PBE+D3(BJ) predicts that shcherbinaite (vanadium pentoxide) (at 2 GPa) has a lattice constant a of 3.541 Å, a lattice constant b of 11.65 Å, a density of 3.485 g/cm³, a mean distance to the nearest neighbour of 1.700 Å, a shortest distance from O to its first shell of neighbours of 1.596 Å and a longest distance from O to its first shell of neighbours of 2.050 Å. Experimentally, V2O5 (Pmmn) has a = 3.564, b = 11.512, c = 4.368 Å (292 K, diffraction, on the paper's own axes). Experimentally, V2O5 (α, Pmmn) at ambient pressure has a density of 3.4 g/cm³. LDA gives Nb2CN in C2/m a formation energy of -1.17 eV per atom. PBE predicts that cubic TiMo in #221 has a density of states within about 0.2 eV of the Fermi level of 1.806 states/eV per atom and a mean Fermi velocity of 4.019 10⁵ m/s. r2SCAN+D3(BJ)-ATM gives rhombohedral In₂Ga₂AlAs₅ in #160 a hole mass (harmonic mean over directions) of 0.106 m_e.